Calculated properties

compound  symmetry  case  experimental value  functional  remark  result
Au2Ni  C2/m, no. 12  (001) face, 20.1 Å thick film  -  HISS  doubtful: it includes the strain energy of another functional's geometry  surface energy 0.88 J/m2
SnGeS3  P21/c  -  b = 10.22, c = 6.873 Å (on the paper's own axes), density 3.879 g/cm³ (monoclinic, calculated from X-ray cell)  r2SCAN+rVV10  -  lattice constant a 7.303 Å; lattice constant b 10.11 Å; lattice constant c 6.857 Å; density 3.909 g/cm³; mean distance to the nearest neighbour 2.297 Å; β of the conventional cell 105.1 °